First-principles data

PBE run on Ti2Hf3N5 (No. 166), -2.4% biaxial strain parallel to (0001) finished: density of states within about 0.2 eV of the Fermi level = 0.391 states/eV per atom, energy relative to the unstrained cell = 19.67 meV/atom, mean in-plane stress, positive in tension = -12.22 GPa
r2SCAN run on TiHf2O6 (No. 164), fixed Hf2ZrO6 cell finished: mean distance to the nearest neighbour = 2.151 Å, mean distance from the Ti site to its 8 nearest neighbours = 2.147 Å
PBEsol run on CsCl-type RuSi (Pm-3m), -3% uniaxial strain along [001] finished: energy relative to the unstrained cell = 17.52 meV/atom, uniaxial stress, positive in tension = -15.11 GPa
PBEsol run on BeTeO4 (No. 82) finished: static dielectric constant = 5.6
PBE run on HfVO4 (Pc) finished: volume = 10.8 Å³ per atom
PBE run on Pb3Zr2TiO9 (Amm2), -1.5% biaxial strain in the (100) plane finished: calculated smallest direct gap = 2.843 eV
PBEsol run on AlInSb2 (No. 115) finished: formation energy = -0.09 eV per atom
r2SCAN run on NiAs-type titanium monoarsenide, -0.8% biaxial strain parallel to (0001) finished: lattice constant a = 3.641 Å, lattice constant c = 6.086 Å, density = 5.836 g/cm³, mean distance to the nearest neighbour = 2.595 Å, shortest distance from Ti to its first shell of neighbours = 2.595 Å, longest distance from Ti to its first shell of neighbours = 2.595 Å [measured: unstrained TiAs (β, NiAs type, P63/mmc): a = 3.64, c = 6.15 Å]
PET-OMat-S+D3(BJ) (machine-learned potential) run on In4GaAs2Sb3 (Cm) (remark: without LO-TO splitting) finished: highest zone-center phonon frequency = 233 cm⁻¹
PBE+D3(BJ) run on Mg2PCl (No. 160) finished: elastic constant C33 = 33.49 GPa, elastic constant C44 = 10.96 GPa
SevenNet-0 (machine-learned potential) run on PtRuNi2Si4 (Pm) finished: bulk modulus = 164 GPa
PBE+rVV10L run on L12 Fe3Ge finished: net magnetic moment = 1.57 μB per atom [measured: saturation moment per atom = 1.65 μB (cubic L1_2 (ε1), 0 K)]
r2SCAN run on CuAu-I ordered GaInAs2 (No. 115) finished: volume = 25.5 Å³ per atom
MACE-MPA-0 (machine-learned potential) run on CuNi4GaSe8 (F-43m), -1.5% biaxial strain in the (110) plane finished: energy relative to the unstrained cell = 3.214 meV/atom, mean in-plane stress, positive in tension = -1.810 GPa
PBEsol run on Tl3Ru (No. 136) finished: volume = 23.5 Å³ per atom
HSE06@PBE run on SnZrPb2O6 (No. 123), under 2.5 GPa pressure finished: calculated smallest direct gap = 3.553 eV
PET-OMat-S (machine-learned potential) run on Fe6Ru (No. 12), under uniaxial strain of +3% in the [010] direction, other dimensions fixed finished: energy relative to the unstrained cell = 8.222 meV/atom, uniaxial stress, positive in tension = 7.252 GPa
r2SCAN run on tetragonal barium dioxide (No. 139), under uniaxial strain of +3% in the [110] direction, other dimensions fixed finished: hole mass (harmonic mean over directions) = 2.760 m_e, energy relative to the unstrained cell = 6.375 meV/atom, uniaxial stress, positive in tension = 3.845 GPa
r2SCAN run on GaBNSb (No. 31) finished: formation energy = 0.01 eV per atom
GLLB-SC run on MgBi2TiO6 (R-3) finished: calculated smallest direct gap = 4.412 eV
PBE run on Li2SrNb2O7 (Cmcm), -0.75% biaxial strain in the (001) plane finished: volume = 11.9 Å³ per atom [measured: unstrained Li2SrNb2O7 (Cmcm): volume = 11.74 Å³/atom (diffraction)]
PBE run on NiPt3Ge2Si2 (No. 6), uniaxial [010] strain of +1.2% finished: lattice constant a = 5.619 Å, lattice constant b = 3.653 Å, lattice constant c = 6.011 Å, density = 11.38 g/cm³, mean distance to the nearest neighbour = 2.424 Å, shortest distance from Ni to its first shell of neighbours = 2.430 Å
SevenNet-0 (machine-learned potential) run on Zn5MgSe6 (No. 156) finished: lowest optical phonon at the zone centre (negative if imaginary) = 28.99 cm⁻¹
SevenNet-l3i5 (machine-learned potential) run on La2CoO4 (Cmce), started as Cmce finished: volume = 14.1 Å³ per atom [measured: volume = 13.50 Å³/atom (diffraction)]